Calculated properties

AgCuAl3 (space group P3m1) | PET-OMat-S (machine-learned potential) | shear modulus (Hill average): 21.05 GPa | Young's modulus (Hill average): 58.52 GPa | elastic constant C11: 127.7 GPa | elastic constant C12: 81.28 GPa | elastic constant C13: 58.20 GPa | elastic constant C33: 146.7 GPa
titanium dioxide(B) | rigid-ion Morse (force field) (remark: doubtful: it relaxed to a cell whose proportions differ from the given one's by over 8%) | volume: 12 Å³/atom; vs lab value: TiO2 (P42/mnm): volume 10.41 Å³/atom (diffraction)
rock-salt YN (space group Fm-3m) | HSE06 hybrid DFT | calculated smallest direct gap: 1.592 eV; vs lab value: smallest direct gap 1.45 eV (powder, optical absorption edge)
Hf3VN4 (space group Pm-3m) | MACE-MPA-0 (machine-learned potential) | longitudinal speed of sound in a polycrystal: 6.094 km/s | transverse speed of sound in a polycrystal: 3.323 km/s | elastic Debye temperature: 494.0 K
AlB3N3P (space group No. 8), +3% (001) biaxial strain | DFT (PBEsol) | volume: 10 Å³/atom
rock-salt lanthanum nitride | DFT-LDA | bulk modulus: 137 GPa; vs lab value: bulk modulus 135 GPa (rocksalt (B1), powder, 300 K, high-pressure XRD)
rhombohedral BaTiO3 (space group R3m), +1.6% biaxial strain in the (10-10) plane, other dimensions held | WC | mean electron effective mass: 1.24 m_e; vs lab value: BaTiO3 (P4mm): electron mass 6.5 m_e (n-type)
Al3GaB4N8 (space group No. 25) | MACE-MPA-0 (machine-learned potential) (remark: doubtful: it includes the strain energy of another functional's geometry) | formation energy: -0.6 eV/atom